First-principles data

Calculations on ZnTe (space group Cmcm) with PBE yield an average DOS within approximately ±0.4 eV of the Fermi level of 0.278 states/eV per atom.
With r2SCAN, we obtain for BaHgGeSe4 (space group Ama2) (+5.4% shear strain between [001] and [010]) a mean nearest-neighbor separation of 2.529 Å, a minimum distance from Se to its nearest neighbors of 2.319 Å and a distance from Se to its farthest first-shell neighbor of 2.583 Å.
With PET-OMAD-S (machine-learned potential), we obtain for MgPbZr2S6 (space group Pmm2) (+0.5% biaxial strain in the (100) plane) a mean atomic volume of 27 Å³/atom.
With SevenNet-l3i5 (machine-learned potential), we obtain for Li2WO4 (space group Fd-3m) (+2.4% biaxial strain in the (001) plane, other dimensions held) an elastic strain energy of 5.942 meV/atom and an average in-plane stress (tensile positive) of 3.208 GPa.
With MACE-MPA-0 (machine-learned potential), we obtain for CrFe2CoNi8 (space group P4/mmm) a lowest zone-center optical phonon frequency (negative if imaginary) of 108.5 cm⁻¹.
Calculations on B2 CoSi with r2SCAN yield a mean atomic volume of 11 Å³/atom.
With WC, we obtain for Cs4BiNbCl12 (space group R-3m) a theoretical bandgap of 0.4 eV.
Calculations on a sheet of HfVTe4 with LDA yield a work function Φ of 5.1 eV.
With PBE+U, we obtain for grattarolaite (Fe3PO7) (space group R3m) a magnetization M of 0.0 μB/atom.
With PBEsol, we obtain for MgZnO2 (space group R-3m) (remark: doubtful: it includes the strain energy of another functional's geometry) an E_form of -2.1 eV per atom.
Calculations on double perovskite Cs2AgInF6 (space group Fm-3m) with MACE-MPA-0 (machine-learned potential) (remark: without LO-TO splitting) yield an ω_max(Γ) of 445 cm⁻¹.
With r²SCAN+D3(BJ), we obtain for SnF2Br2 (space group Cmmm) a CBM effective mass of 0.42 mₑ.
With PET-OMAD-S (machine-learned potential), we obtain for a sheet of HfZrS4 (-3% biaxial strain in its plane) an elastic strain energy of 19.62 meV/atom and a mean normal membrane stress (tension positive) of -2.899 N/m.
Calculations on Mn3RuGe4 (space group R3) (at 4 GPa) with PBEsol yield a magnetization M of 0.8 μB/atom.
With r²SCAN+SOC, we obtain for NbMo (space group Cmmm) an average DOS within approximately ±0.2 eV of the Fermi level of 0.604 states/eV per atom, a mean Fermi speed of 7.775 10⁵ m/s and a relative energy E_rel (reference: R-3m structure) of -353.0 meV/atom.
Calculations on Nb3W3Co6Ag (space group Cm) with PBEsol yield an average DOS within approximately ±0.4 eV of the Fermi level of 1.100 states/eV per atom.
Calculations on GeSi2N4 (space group Cc) (-3% uniaxial strain along [001]) with GFN1-xTB (tight binding) yield a CBM effective mass of 0.70 mₑ.
With PBE, we obtain for ZrPbSi2O8 (space group Pmmm) (at 10 GPa) a mean atomic volume of 11 Å³/atom.
With r2SCAN, we obtain for Ga2Al3N4As (space group Imm2) an average DOS within approximately ±0.2 eV of the Fermi level of 0.093 states/eV per atom.
Calculations on rock salt AgCl (space group Fm-3m) with PET-MAD-S 1.6+D3(BJ) (machine-learned potential) yield a mean atomic volume of 21 Å³/atom. As measured, it has a volume of 21.33 Å³/atom (diffraction).
Calculations on antifluorite K2Se (+3% biaxial strain in the (001) plane, other dimensions held) with LDA yield an elastic strain energy of 8.776 meV/atom and an average in-plane stress (tensile positive) of 1.270 GPa.
Calculations on AuSbS2 (space group P4mm) with revPBE+D3(BJ) (remark: without LO-TO splitting) yield an ω_max(Γ) of 330 cm⁻¹.
With PBE+U, we obtain for LiCoVF6 (space group P321) a lattice parameter along the a axis of 8.763 Å and a c of 4.571 Å.
With r2SCAN, we obtain for V3W4N7 (space group P3m1) (-1.6% uniaxial strain along [0001]) a lattice parameter along the a axis of 2.825 Å, a c of 19.09 Å, a volumetric mass density of 12.41 g/cc, a mean nearest-neighbor separation of 2.114 Å, a minimum distance from V to its nearest neighbors of 2.068 Å and a distance from V to its farthest first-shell neighbor of 2.107 Å.
With PBEsol, we obtain for CsCl-type RuTi a mean atomic volume of 14 Å³/atom. When it is measured, the volume is 14.42 Å³/atom (diffraction).
Calculations on BiSb3SeTe5 (space group R3m) (-1% biaxial strain in the (0001) plane) with MACE-MPA-0+D3(BJ) (machine-learned potential) yield a mean atomic volume of 31 Å³/atom.
Calculations on Ge2SSe (space group Pmn21) (-1.6% biaxial strain in the (010) plane) with LDA yield a CBM effective mass of 0.28 mₑ.
With PET-OMat-S (machine-learned potential), we obtain for HfMoWTiO8 (space group Pmmm) (+1% biaxial strain in the (100) plane) (remark: doubtful: it relaxed to a cell whose proportions differ from the given one's by over 8%) a mean atomic volume of 12 Å³/atom.
With PBE, we obtain for CaPbRu2O6 (space group I-42m) a magnetization M of 0.3 μB/atom.
With PBEsol, we obtain for Pb2ZrSnO6 (space group Cm) a reciprocal of the direction-averaged inverse hole effective mass of 0.658 mₑ.
With PBE, we obtain for Hf3Co4Ni2Si6 (space group F222) (+1% biaxial strain in the (001) plane) an average DOS within approximately ±0.4 eV of the Fermi level of 0.632 states/eV per atom.
With PET-OMat-S (machine-learned potential), we obtain for Ta4MoC5 (space group R-3m) a second-order elastic constant C44 of 217.7 GPa, a Poisson's ratio (Voigt–Reuss–Hill average) of 0.268, a longitudinal wave velocity of the polycrystalline aggregate of 6.467 km/s, a polycrystalline transverse sound velocity of 3.643 km/s and a θ_D from the mean sound velocity of 541.5 K.